- Ge3O4 (P21/c, monoclinic), -0.75% uniaxial strain parallel to [001]: HSE06 theoretical smallest direct gap 3.485 eV
- Mg5AsP7 (Cm, monoclinic): ωB97X theoretical smallest direct gap 5.629 eV
- BiTeF (P63mc, hexagonal): r2SCAN theoretical smallest direct gap 1.717 eV
- Cs5K3S2Se2 (Cm, monoclinic): r2SCAN theoretical smallest direct gap 2.397 eV
- zinc aluminum bismuth telluride ZnAlBiTe (R3m, rhombohedral), in the unit cell of ZnAlSbTe: LDA theoretical smallest direct gap 0.445 eV
- mercury zinc telluride HgZn2Te3 (P3m1, trigonal), +1.2% shear, axes [1-100] and [11-20]: DD-PBE0 theoretical smallest direct gap 0.739 eV
- B5N3PAs (Imm2, orthorhombic), +1.5% shear, axes [001] and [100]: GW (G₀W₀@HSE06) theoretical smallest direct gap 1.608 eV
- GeBi4Te7 (P-3m1, trigonal), ε_biax = -2% in the (0001) plane: optB86b-vdW theoretical smallest direct gap 0.704 eV [experiment: unstrained GeBi4Te7 (P-3m1): band gap 0.22 eV (0 K)]
- ordered Ga0.25Al0.75N (P-43m, cubic), ε_biax = +0.75% in the (001) plane: RS-DDH theoretical smallest direct gap 4.928 eV [experiment: Ga0.25Al0.75N (alloy, wurtzite, P63mc): band gap 5.25 eV (film, 300 K, deep-UV photoluminescence)]
- ordered Mg0.25Zn0.75S (C2/m, monoclinic), in the unit cell of MgCd3S4: r2SCAN+rVV10+SOC theoretical smallest direct gap 1.757 eV [experiment: Mg0.25Zn0.75S (alloy, P63mc): band gap 3.95 eV (film, 300 K, optical transmission)]
- ordered AlAs0.5Sb0.5 (P3m1, trigonal): HSE06 theoretical smallest direct gap 0.993 eV, hole mass (harmonic mean over directions) 0.254 m_e
- CdZnGe2P4 (I-4): HSE06 theoretical smallest direct gap 1.902 eV